Simulation summary

1. Co2Ni2GeSi3 [Pm], +1.6% biaxial strain in the (001) plane: DFT (PBE) average volume per atom 12.6 A^3/atom
2. Ta3Mo5 [No. 47], +3% (010) biaxial strain: EAM (force field) average volume per atom 16.9 A^3/atom
3. In4NP3 [No. 160], -3% [1-100] uniaxial strain: DFT (PBE) average volume per atom 23.5 A^3/atom
4. hcp nickel, +1.6% [1-100] uniaxial strain: MACE-MPA-0 (machine-learned potential) average volume per atom 11.0 A^3/atom; vs measured: unstrained Ni (Fm-3m): volume 10.94 Å³/atom (diffraction)